Formula  Space group  experiment  Theory  Result
orthorhombic Ca<sub>5</sub>Al<sub>2</sub>P<sub>6</sub>  Pbam  -  HSE06  computed smallest direct gap 1.19 eV
tetragonal Re<sub>2</sub>CoGaGe<sub>4</sub>  P-4n2  -  HSE06  computed smallest direct gap 0.41 eV
rhombohedral GaAl<sub>3</sub>O<sub>6</sub>  R3  GaAl3O6 (alloy, R-3c): band gap 7.88 eV (film, XPS energy-loss onset)  HSE06  computed smallest direct gap 6.96 eV; computed band gap including spin-orbit coupling 6.88 eV; density ρ 4.68 g/cm^3; formation energy ΔE<sub>cp</sub> relative to the most competing phases 13 meV atom⁻¹
tetragonal CuAlSi<sub>2</sub>As<sub>4</sub>  P-42c  -  HSE06  computed smallest direct gap 1.07 eV
tetragonal Li<sub>2</sub>BaSiTe<sub>4</sub>  I-42m  -  HSE06  computed smallest direct gap 1.36 eV
orthorhombic TlYO<sub>3</sub>  Ibca  -  r2SCAN  computed smallest direct gap 1.22 eV
orthorhombic Cs<sub>2</sub>Cd<sub>3</sub>Te<sub>4</sub>  Ibam  band gap 2.45 eV (single crystal, direct, undoped)  HSE06  computed smallest direct gap 2.49 eV
monoclinic Ge<sub>3</sub>As<sub>2</sub>Te<sub>6</sub>  Cm  -  HSE06  computed smallest direct gap 0.65 eV
brownmillerite-type dicalcium aluminate  -  -  HSE06  computed smallest direct gap 5.30 eV
AuAlO2  R-3m  -  r2SCAN  computed smallest direct gap 2.20 eV
tetragonal La<sub>2</sub>Be<sub>2</sub>SiO<sub>7</sub>  P-42<sub>1</sub>m  -  HSE06  computed smallest direct gap 6.61 eV; computed band gap including spin-orbit coupling 6.60 eV; density ρ 5.14 g/cm^3; formation energy ΔE<sub>cp</sub> relative to the most competing phases 2 meV atom⁻¹
monoclinic RbNaAl<sub>2</sub>Te<sub>4</sub>  C2/c  -  HSE06  computed smallest direct gap 2.70 eV
monoclinic TiP<sub>2</sub>O<sub>7</sub> (titanium pyrophosphate)  Pc  -  HSE06  computed smallest direct gap 5.40 eV
monoclinic La<sub>3</sub>Ga<sub>5</sub>O<sub>12</sub> (lanthanum gallium garnet)  Pm  -  HSE06  computed smallest direct gap 4.50 eV; density ρ 6.73 g/cm^3; formation energy ΔE<sub>cp</sub> relative to the most competing phases 93 meV atom⁻¹
orthorhombic Na<sub>3</sub>Ag<sub>2</sub>AuS<sub>3</sub>  Fddd  -  r2SCANh  computed smallest direct gap 3.09 eV; computed band gap including spin-orbit coupling 3.01 eV; density ρ 4.63 g/cm^3; formation energy ΔE<sub>cp</sub> relative to the most competing phases 0 meV atom⁻¹
trigonal HgSe<sub>4</sub>  P3<sub>1</sub>21  -  HSE06  computed smallest direct gap 1.83 eV